1. cubic K3SbSe3 (P2_13): r2SCAN+rVV10 enthalpy of formation -1.13 eV per atom
2. tetragonal scandium tantalate (ScTaO4) (I4_1/a): r2SCANh total (electronic + ionic) dielectric constant 62.0
3. SiO2 (Pm), (010) surface: r2SCAN surface energy σ 2.03 J/m²; vs measured: SiO2 (phase not stated): mean surface energy 0.307 J/m² (silica)
4. GdNbO3 (Pca21): HSE06 calculated smallest direct band-gap energy E_g,dir 2.23 eV, calculated E_g^SOC 2.21 eV
5. tetragonal KNaLi2Mg2Si2S8 (P-4), temperature: 300: r2SCAN+rVV10 lattice thermal conductivity along the most conductive direction at 300 K (BTE, r2SCAN) 1.56 W/(m K), r2SCAN-BTE orientationally averaged lattice thermal conductivity at 300 K in the isotopically pure limit 1.33 W/(m K), r2SCAN BTE 4ph share of heat-carrying phonon scattering at T = 300 K 31.0 %, r2SCAN BTE mean free path Λ_50 at 50% thermal conductivity accumulation at 300 K 2.9 nm, BTE-calculated LTC along the a axis at 300 K using r2SCAN 1.56 W/(m K), κ_ph(300 K) parallel to b from the Peierls–Boltzmann equation at the r²SCAN level 1.56 W/(m K)
6. orthorhombic ZnBe2Te3 (Cmc2_1): r2SCAN+rVV10 total magnetic moment per atom 0.00 μ_B/atom
7. triclinic Rb3Ba2W2O8(AsO4) (P-1): r2SCAN0 calculated smallest direct band-gap energy E_g,dir 6.33 eV, crystallographic density D_x 4.70 g/cc, energy relative to competing phases 35 meV atom⁻¹
8. monoclinic RbSc2NbO6 (C2/m): PBE0 calculated VBM–CBM gap 5.95 eV
9. monoclinic CuAgAsP3 (P2_1/c): r2SCAN+rVV10 bulk modulus 67 GPa
10. orthorhombic ScAlB4 (Cmmm), spin-orbit: if heavy: r2SCAN lowest principal value of ρ_e-ph at 300 K from r2SCAN with any correction for spin-orbit interaction 7.10 micro-ohm cm, ρ_max/ρ_min over directions (r2SCAN, SOC-corrected where applicable) 2.92, phonon contribution to the resistivity at 77 K from Ziman's formula with the r2SCAN functional and any spin-orbit coupling (SOC) correction 0.54 micro-ohm cm, temperature coefficient of the phonon-limited resistivity at 300 K 0.533 % per K, electron Drude lifetime τ_D at T = 300 K from r2SCAN, with spin–orbit correction if any 20.8 fs, ω_p (r2SCAN + SOC correction, if any) 4.35 eV
11. KCuCdTe2 (Pnma): HSE06 enthalpy of formation -0.65 eV per atom
12. tetragonal ordered Hg0.25Zn0.75Se (I-42m): r2SCAN shear modulus G 25 GPa, elastic modulus (E) 66 GPa
13. Ba2HfTaO6 (Fm-3m): r2SCAN+rVV10 shear modulus G 101 GPa, elastic modulus (E) 257 GPa
14. monoclinic RbPrSiSe4 (P2_1): r2SCAN+rVV10 shear modulus G 13 GPa, elastic modulus (E) 34 GPa
15. In2Ga3O6N (P63mc): r2SCAN enthalpy of formation -1.74 eV per atom
16. hexagonal CoAl3 (10-10) (P6_3/mmc), ISPIN = 1: r2SCAN vacuum work function 3.84 eV
17. hexagonal KNbS2 (P6_3/mmc): G0W0 from r2SCAN, with spin-orbit coupling where it matters, at 300 K DOS mass of electrons m_de from G0W0 quasiparticle bands 3.57 m_0
18. CsNaCaI3Br (Pnma), temperature: 300: r2SCAN lattice contribution to the c-axis thermal conductivity at 300 K from Boltzmann transport theory at the r2SCAN level 0.19 W/(m K)
19. perovskite copper selenite (Pnma): r2SCAN+U total magnetic moment per atom 0.20 μ_B/atom; vs measured: saturation moment per atom 0.14 μB (powder, magnetometry)
20. triclinic CaIr4Sn2Sb10 (P1), temperature: 300: Boltzmann equation in r2SCAN+rVV10 average κ_L at 300 K (BTE, r2SCAN) 1.29 W/(m K), r2SCAN BTE phonon thermal conductivity κ_ph in the direction of poorest heat conduction at 300 K 1.16 W/(m K), κ_L,max/κ_L,min at 300 K (r2SCAN, BTE) 1.24, average frequency-normalised phonon linewidth at 300 K (Boltzmann transport, r2SCAN) 2.46 %, coherence fraction κ_C/(κ_P + κ_C) at 300 K from r2SCAN BTE calculations 16.80 %
21. CuGaGe2N4 (I-4): r2SCAN+rVV10 total magnetic moment per atom 0.00 μ_B/atom
22. cubic Li3HTe (Pm-3m), temperature: 300: r2SCAN lattice thermal conductivity along the most conductive direction at 300 K (BTE, r2SCAN) 2.16 W/(m K), r2SCAN-BTE orientationally averaged lattice thermal conductivity at 300 K in the isotopically pure limit 2.19 W/(m K), r2SCAN BTE 4ph share of heat-carrying phonon scattering at T = 300 K 13.0 %, r2SCAN BTE mean free path Λ_50 at 50% thermal conductivity accumulation at 300 K 9.3 nm, BTE-calculated LTC along the a axis at 300 K using r2SCAN 2.16 W/(m K), κ_ph(300 K) parallel to b from the Peierls–Boltzmann equation at the r²SCAN level 2.16 W/(m K)
23. tetragonal ZrPd2Pt (P4/mmm), spin-orbit: if heavy: Ziman's formula (on r2SCAN's electron-phonon coupling, with PBEsol's spin-orbit correction) phonon-limited TCR at 300 K (r2SCAN, including any SOC correction) 0.358 % per K
24. NaGeN (R3m), (10-11) surface: r2SCAN+rVV10 (remark: may be polar) surface energy σ 1.16 J/m²
25. LiCuO (I4/mmm): r2SCAN bulk modulus 80 GPa
26. orthorhombic ZrSnO4 (Cmmm), temperature: 300: Boltzmann equation in r2SCAN average κ_L at 300 K (BTE, r2SCAN) 29.51 W/(m K), smallest principal value of the lattice thermal conductivity tensor at 300 K calculated with the r²SCAN functional 23.7 W/(m K), κ_L,max/κ_L,min at 300 K (r2SCAN, BTE) 1.66, average frequency-normalised phonon linewidth at 300 K (Boltzmann transport, r2SCAN) 1.28 %, coherence fraction κ_C/(κ_P + κ_C) at 300 K from r2SCAN BTE calculations 1.14 %
27. tetragonal Ag4SeO4 (I-4): HSEsol calculated VBM–CBM gap 0.47 eV
28. ZnNi2O3 (P-3m1): r2SCAN calculated VBM–CBM gap 2.40 eV
29. monoclinic (NO2)AlF4 (P2_1/c): r2SCAN+rVV10 total magnetic moment per atom 0.00 μ_B/atom
30. V4CrRu (Cmmm): G0W0 from r2SCAN electron λ_inel (2 eV, G₀W₀) 2.4 nm, electron λ_inel (5 eV, G₀W₀) 1.1 nm, G0W0 hole lifetime at 2 eV 5.4 fs, G0W0 hole inelastic mean free path at 2 eV 1.1 nm
31. rhombohedral Ca4DyO5 (R-3m): r2SCAN, from the optical spectrum plasma frequency of the conduction electrons 3.04 eV
32. orthorhombic Cs4In2BiSb3 (Cmcm): r2SCAN+rVV10 crystallographic density D_x 4.93 g/cc, energy relative to competing phases 29 meV atom⁻¹, crystal binding energy relative to isolated atoms 2.47 eV per atom